Calculated properties

* CdZnSe2 (P63mc), on the lattice of CdZnS2: PBE theoretical VBM–CBM gap 1.0 eV; vs experiment: unstrained CdZnSe2 (alloy, F-43m): band gap = 2.1 eV (experimental value quoted from Adachi's 2009 compilation)
* BaCaTi₂O₆ (#6): rigid-ion Morse (force field) (remark: doubtful) bulk elastic modulus 169 GPa
* W₂MoGeSi₅ (#8): PET-OMAD-S (machine-learned potential) lowest Γ-point phonon frequency excluding acoustic modes (imaginary reported as negative) 156.2 1/cm
* fluorite-type Al₂Cu, (001) in-plane biaxial strain of -3%, no out-of-plane cell relaxation: LDA (remark: without LO-TO splitting) highest optical phonon frequency at Γ 343 1/cm
* Cu3S2Se (P3m1): PET-MAD-S 1.6 (machine-learned potential) shear modulus (VRH average) 20.31 GPa, Young's modulus (Voigt–Reuss–Hill average) 56.59 GPa, elastic modulus C11 112.0 GPa, elastic modulus C12 74.18 GPa, elastic modulus C13 72.85 GPa, elastic modulus C33 133.0 GPa
* titania (TiO₂) (#154), (0001) in-plane biaxial strain of +0.8%: PET-OMAD-S (machine-learned potential) (remark: without LO-TO splitting) highest optical phonon frequency at Γ 962 1/cm; vs experiment: unstrained TiO2 (rutile, P42/mnm): highest zone-centre phonon = 826 cm⁻¹ (Raman-active B2g mode)
* Ge₃SeTe₂ (#12): PET-OMat-S (machine-learned potential) E_f -0.1 eV/atom
* ZrHfCN (R3m): PBEsol atomic volume 12 Å3/atom
* trinickel boride (Ni₃B) (#62): PBEsol theoretical VBM–CBM gap 0.0 eV; vs experiment: band gap = 0 eV (a metal, no gap)
* ordered Mg₀.₂₅Cd₀.₇₅O (#38): PBEsol theoretical VBM–CBM gap 0.3 eV
* WZ aluminum arsenide, fixed GaAs cell: PET-OMAD-S (machine-learned potential) lowest Γ-point phonon frequency excluding acoustic modes (imaginary reported as negative) 60.90 1/cm
* Cs₂RbYF₆ (#225): PBE (remark: without LO-TO splitting) highest optical phonon frequency at Γ 465 1/cm
* Na₅LiS₆ (#38): r2SCAN hole eff. mass (directional harmonic avg.) 0.951 m_e
* ordered Hf₀.₂₅Ti₀.₇₅Si₂ (#21): vdW-DF-cx (remark: doubtful: it includes the strain energy of another functional's geometry) E_f -0.6 eV/atom
* Pb₃ZrTi₂O₉ (#35): PBE+U hole eff. mass (directional harmonic avg.) 0.590 m_e
* RuCuAl₁₂ (#38): PET-OMat-S (machine-learned potential) atomic volume 16 Å3/atom
* LuAP (LuAlO₃) (#12): PBE avg. NN distance at the Lu site (6 neighbors) 2.226 angstrom
* ordered Ga₀.₈₇₅Al₀.₁₂₅As (#8): HSE06@PBE theoretical E_g^dir 0.975 eV
* 1T-niobium diselenide (#164), (0001) in-plane biaxial strain of -3%, no out-of-plane cell relaxation: PBE+D3(BJ) lowest Γ-point phonon frequency excluding acoustic modes (imaginary reported as negative) 154.0 1/cm
* 2H-CuInO2 (P63/mmc): HSE06 theoretical VBM–CBM gap 1.5 eV
* GeSi₅ (#119), (001) in-plane biaxial strain of -1.5%: r2SCAN strain-induced change in total energy 5.336 meV per atom, mean in-plane stress (negative in compression) -2.823 GPa
* Mo₃NbS₈ (#187): r2SCAN+D3(BJ)-ATM (remark: doubtful: it includes the strain energy of another functional's geometry) E_f -1.1 eV/atom
* Cu₃GaN (#221), P = 5 GPa: PET-OMAD-S (machine-learned potential) atomic volume 12 Å3/atom
* ZnSiN2 (R3m): LDA (remark: doubtful) relative permittivity ε_r (electronic contribution, averaged over directions) 5.728, static refractive index n(0) averaged over directions 2.393; vs experiment: ZnSiN2 (Pna21): refractive index = 2.205 (film, at 676.4 nm, along c, TE max guided mode, assumed to be n_z)